Simulation summary

We ran DFT-r2SCAN on orthorhombic ytterbium iron boride YbFeB₄ (Cmmm, orthorhombic) and found that its computed bandgap energy is 0.00 eV. When tetragonal silver iridium fluoride AgIrF₆ (P4₂/mcm, tetragonal) is calculated with DFT-PBE, the heat of formation is -1.40 eV atom⁻¹. When LuNaCs₂Cl₆ double perovskite (Fm3̄m, cubic) is calculated with DFT-PBE, the mean atomic volume is 31.7 Å3/atom. We ran DFT-r2SCAN on HfZr2O2 (Amm2) and found that its net spin moment is 0.00 μB/atom. We ran r²SCAN+rVV10 on monoclinic MnNaHS (Cc, monoclinic) and found that its computed lowest direct bandgap is 1.68 eV. We ran DFT-r2SCAN on orthorhombic cobalt thorium telluride CoThTe₃ (Cmcm, orthorhombic) and found that its max. atomic moment is 1.33 Bohr magnetons, its saturation magnetization is 0.09 T, its magnitude of the spin polarisation P at the Fermi energy is 94 % and its energy advantage of parallel spin alignment over the best alternative arrangement is 21 meV per magnetic atom. When monoclinic rubidium silver bromide RbAgBr₄ (P2₁/c, monoclinic) is calculated with r²SCAN+rVV10, the ρ_calc is 4.42 g/cm^3 and the cohesion energy is 2.47 eV atom⁻¹. We ran r²SCAN+U on trigonal cesium manganese rhenium chloride CsMnReCl₇ (P3m1, trigonal) and found that its computed lowest direct bandgap is 1.73 eV. When orthorhombic TiCuAu intermetallic (Imm2, orthorhombic) is calculated with DFT-r2SCAN, the shear modulus is 43 GPa and the Young's modulus (Y) is 117 GPa. When monoclinic NiSbO₄ (P2/c, monoclinic) is calculated with r²SCAN+U, the ρ_calc is 6.54 g/cm^3 and the E_hull (compound itself excluded from the hull) is 118 meV/atom. We ran DFT-HSE06 on rhombohedral potassium bismuth telluride KBiTe₂ (R3̄m, rhombohedral) and found that its mean atomic volume is 36.9 Å3/atom. We ran r²SCAN+rVV10 on trigonal HgAgSBr (P3₁, trigonal) and found that its mean atomic volume is 25.6 Å3/atom. Experiment gives HgAgSBr (Pmma) a volume of 26.49 Å³/atom (diffraction). When monoclinic chromium niobium oxide Cr₂Nb₄O₁₃ (C2/m, monoclinic) is calculated with r²SCAN+U, the heat of formation is -2.83 eV atom⁻¹. We ran DFT-r2SCAN on tetragonal Mn₂NiHg₂ intermetallic (I4/mmm, tetragonal) and found that its mean atomic volume is 16.9 Å3/atom. When rhombohedral Li₅MgSnBi intermetallic (R3m, rhombohedral) is calculated with DFT-HSE06, the net spin moment is 0.00 μB/atom. We ran DFT-HSE06 on hexagonal Lu₂O₆ (P6₃/mmc, hexagonal) and found that its computed lowest direct bandgap is 4.49 eV.